Computed values

At the DFT (LDA) level, Ca2MnO3 in Immm (+1.2% uniaxial strain along [010]) shows a magnetic moment per atom of 0.0 μB/atom.

In experiments on Br (Cmce), the volume is 33.99 Å³/atom (250 K, diffraction). According to HSE06+D3, Br in #69 has a cell volume per atom of 40 A^3/atom.

At the HSE06+D3(BJ) level, C6H8Cl6Cu2N4 in #2 (-2.4% (001) biaxial strain) (remark: not the ground state) shows a calculated E_g of 2.5 eV.

According to DFT (LDA), MgLiCuSnSTe3 in #1 has an E_f of -0.5 eV/atom.

At the vdW-DF-cx level, YCoGa5 in #123 shows a N(E) within ~0.2 eV of E_F of 0.274 states/eV per atom.

At the PET-OMat-S (machine-learned potential) level, rosiaite-type NiSb2O6 in #162 shows a cell volume per atom of 12 A^3/atom.

According to PBEsol+SOC, ZrV2N in #129 has a N(E) within ~0.2 eV of E_F of 0.808 states/eV per atom.

According to DFT-HSE06, Cd3HgS4 in #160 has a calculated E_g of 1.5 eV.

At the DFT-r2SCAN level, SnGe3 in R3m (at 1.5 GPa) shows a calculated E_g of 0.0 eV.

At the DFT-r2SCAN level, CdSr2RhO5 in #71 shows a longest Cd–neighbour distance in the first coordination sphere of 2.962 Å.

According to DFT-r2SCAN, Pt6Cu2Zn in #69 has an E_f of -0.2 eV/atom.

According to r2SCAN+SOC, Sc2Pd2Pb in #127 (-1.5% (110) biaxial strain) has a calculated E_g of 0.0 eV.

At the SevenNet-0 (machine-learned potential) level, MnAg2 in #12 shows a cell volume per atom of 17 A^3/atom.

At the DFT-r2SCAN level, Ni2AgCu5 in C2/m (+2% uniaxial strain along [001]) shows an a of 16.74 Å, a length of lattice vector b of 2.560 Å, a c of 4.504 Å, a D_calc of 9.382 g cm⁻³, a nearest-neighbor distance averaged over all atoms of 2.495 Å and a smallest first-neighbour distance of copper of 2.464 Å.

Measurements on CsAgCdS2 (alloy, I4/mmm) find a band gap of 2.42 eV (diffuse reflectance). At the BLYP level, CsAgCdS2 in I-4m2 shows a calculated minimum vertical band gap of 0.982 eV.

According to SevenNet-0 (machine-learned potential), IrGe in #62 ([100]–[001] shear strain: +3.6%) has a strain energy of 2.766 meV atom⁻¹ and a tangential stress of 1.578 GPa.